First-principles data

## laurite (RuS$_{2}$)
PBEsol results
Poisson's ratio (Hill average): 0.226
longitudinal speed of sound in a polycrystal: 7.692 km/s
transverse speed of sound in a polycrystal: 4.579 km/s
elastic Debye temperature: 619.2 K

## B2 CsCl, at 1.5 GPa
PBEsol results
Poisson's ratio (Hill average): 0.266
longitudinal speed of sound in a polycrystal: 3.212 km/s
transverse speed of sound in a polycrystal: 1.815 km/s
elastic Debye temperature: 190.2 K
experimental value: CsCl (CsCl structure, Pm-3m) at ambient pressure: Debye temperature 174 K (calorimetric, near 0 K, low-temperature specific heat); CsCl (CsCl type, Pm-3m) at ambient pressure: longitudinal speed of sound 2.82 km/s (286 K, Hill average from single-crystal constants, ultrasonic pulse), transverse speed of sound 1.586 km/s (298 K, Hill average from single-crystal constants, ultrasonic pulse); CsCl (cubic, Pm-3m) at ambient pressure: Poisson's ratio 0.27 (293 K, polycrystal average from single-crystal data)

## rock-salt BaTe, -1% biaxial strain in the (110) plane
PBEsol results
Poisson's ratio (Hill average): 0.273
longitudinal speed of sound in a polycrystal: 3.313 km/s
transverse speed of sound in a polycrystal: 1.853 km/s
elastic Debye temperature: 177.4 K

## rock-salt MgSe [Fm-3m], +3% uniaxial strain along [110]
PBEsol results
Poisson's ratio (Hill average): 0.217
longitudinal speed of sound in a polycrystal: 5.296 km/s
transverse speed of sound in a polycrystal: 3.182 km/s
elastic Debye temperature: 382.5 K

## antifluorite Ca$_{2}$Ge
PET-OMAD-S (machine-learned potential) results
Poisson's ratio (Hill average): 0.265
longitudinal speed of sound in a polycrystal: 4.485 km/s
transverse speed of sound in a polycrystal: 2.538 km/s
elastic Debye temperature: 270.5 K

## KCl
PBEsol results
Poisson's ratio (Hill average): 0.274
longitudinal speed of sound in a polycrystal: 3.994 km/s
transverse speed of sound in a polycrystal: 2.228 km/s
elastic Debye temperature: 237.4 K
experimental value: Poisson's ratio 0.277 (isotropic average of measured elastic constants), longitudinal speed of sound 3.92 km/s (298 K), transverse speed of sound 2.196 km/s (rock salt, single crystal, 298 K, Hill average of single-crystal elastic constants, ultrasonic pulse), Debye temperature 230 K (sylvite)

## FeSi-type PtGa
PBEsol results
Poisson's ratio (Hill average): 0.359
longitudinal speed of sound in a polycrystal: 4.311 km/s
transverse speed of sound in a polycrystal: 2.024 km/s
elastic Debye temperature: 276.7 K

## bromargyrite (AgBr), at 4 GPa
PBEsol results
Poisson's ratio (Hill average): 0.424
longitudinal speed of sound in a polycrystal: 3.493 km/s
transverse speed of sound in a polycrystal: 1.269 km/s
elastic Debye temperature: 154.6 K
experimental value: AgBr (Fm-3m) at ambient pressure: longitudinal speed of sound 2.9 km/s, Debye temperature 144 K (298 K, calorimetric, room temperature fit); AgBr (NaCl type, Fm-3m) at ambient pressure: Poisson's ratio 0.397 (polycrystal, Voigt average from single-crystal elastic constants)

## LaIn$_{3}$ [Pm$\bar{3}$m, no. 221]
PBEsol results
Poisson's ratio (Hill average): 0.263
longitudinal speed of sound in a polycrystal: 3.658 km/s
transverse speed of sound in a polycrystal: 2.075 km/s
elastic Debye temperature: 231.8 K
experimental value: Debye temperature 170 K (AuCu3 type, calorimetric, fit to heat capacity over 7-300 K)

## Pt
PBE results
Poisson's ratio (Hill average): 0.398
longitudinal speed of sound in a polycrystal: 3.943 km/s
transverse speed of sound in a polycrystal: 1.622 km/s
elastic Debye temperature: 218.7 K
experimental value: Poisson's ratio 0.39, longitudinal speed of sound 4075 m/s (fcc), transverse speed of sound 1730 m/s (293 K), Debye temperature 225 K

## face-centered cubic Li
PBEsol results
Poisson's ratio (Hill average): 0.320
experimental value: Li (bcc, Im-3m): Poisson's ratio 0.359

## VO [Pm$\bar{3}$m, no. 221]
PBEsol results
Poisson's ratio (Hill average): 0.259
longitudinal speed of sound in a polycrystal: 9.357 km/s
transverse speed of sound in a polycrystal: 5.340 km/s
elastic Debye temperature: 828.0 K
experimental value: VO (Fm-3m): Debye temperature 614 K

## B1 SrTe
PBEsol results
Poisson's ratio (Hill average): 0.246
longitudinal speed of sound in a polycrystal: 3.620 km/s
transverse speed of sound in a polycrystal: 2.100 km/s
elastic Debye temperature: 209.8 K

## GaP
PET-OMAD-S (machine-learned potential) results
Poisson's ratio (Hill average): 0.259
longitudinal speed of sound in a polycrystal: 5.764 km/s
transverse speed of sound in a polycrystal: 3.286 km/s
elastic Debye temperature: 399.9 K
experimental value: Poisson's ratio 0.307 (zincblende), longitudinal speed of sound 6.32 km/s (298 K), transverse speed of sound 3.75 km/s, Debye temperature 456 K (zincblende)

## rock-salt BaS [Fm$\bar{3}$m, no. 225], -1.5% biaxial strain in the (111) plane
PBEsol results
Poisson's ratio (Hill average): 0.274
longitudinal speed of sound in a polycrystal: 4.367 km/s
transverse speed of sound in a polycrystal: 2.438 km/s
elastic Debye temperature: 256.1 K

## LaPb3 [Pm-3m]
PBEsol results
Poisson's ratio (Hill average): 0.311
longitudinal speed of sound in a polycrystal: 2.831 km/s
transverse speed of sound in a polycrystal: 1.482 km/s
elastic Debye temperature: 160.6 K

## rock-salt LaSb
PBEsol results
Poisson's ratio (Hill average): 0.271
longitudinal speed of sound in a polycrystal: 3.908 km/s
transverse speed of sound in a polycrystal: 2.190 km/s
elastic Debye temperature: 225.0 K
experimental value: Debye temperature 211 K

## TaWMo$_{2}$ [Cmm2, no. 35]
r2SCAN results
Poisson's ratio (Hill average): 0.307
longitudinal speed of sound in a polycrystal: 5.439 km/s
transverse speed of sound in a polycrystal: 2.870 km/s
elastic Debye temperature: 377.5 K

## NbFeSb half-Heusler
PBEsol results
Poisson's ratio (Hill average): 0.295
longitudinal speed of sound in a polycrystal: 5.844 km/s
transverse speed of sound in a polycrystal: 3.149 km/s
elastic Debye temperature: 407.0 K
experimental value: Debye temperature 375 K (polycrystal, calorimetric, C/T vs T² fit below 11 K)

## CaO
PBEsol results
Poisson's ratio (Hill average): 0.219
longitudinal speed of sound in a polycrystal: 8.055 km/s
transverse speed of sound in a polycrystal: 4.833 km/s
elastic Debye temperature: 667.8 K
experimental value: Poisson's ratio 0.21 (300 K, isotropic average from elastic moduli), longitudinal speed of sound 8.118 km/s (rock salt, 298 K, Hill average of single-crystal constants, ultrasonic pulse), transverse speed of sound 4.932 km/s (rock salt, 298 K, Hill average of single-crystal constants, ultrasonic pulse), Debye temperature 654 K (lime, polycrystal, 298 K, from elastic constants, 98% dense)

## VFeSb [F$\bar{4}$3m, no. 216]
PET-OMAD-S (machine-learned potential) results
Poisson's ratio (Hill average): 0.374
longitudinal speed of sound in a polycrystal: 5.181 km/s
transverse speed of sound in a polycrystal: 2.324 km/s
elastic Debye temperature: 312.2 K

## cubic perovskite KMgH$_{3}$
PBE results
Poisson's ratio (Hill average): 0.154
longitudinal speed of sound in a polycrystal: 6.744 km/s
transverse speed of sound in a polycrystal: 4.314 km/s
elastic Debye temperature: 600.9 K

## zinc-blende BAs, at 10 GPa
PBEsol results
Poisson's ratio (Hill average): 0.190
longitudinal speed of sound in a polycrystal: 8.101 km/s
transverse speed of sound in a polycrystal: 5.013 km/s
elastic Debye temperature: 704.9 K
experimental value: BAs (cubic, F-43m) at ambient pressure: Poisson's ratio 0.22; BAs (zincblende, F-43m) at ambient pressure: Debye temperature 800 K

## rock-salt ScP
PBEsol results
Poisson's ratio (Hill average): 0.238
longitudinal speed of sound in a polycrystal: 7.441 km/s
transverse speed of sound in a polycrystal: 4.363 km/s
elastic Debye temperature: 548.2 K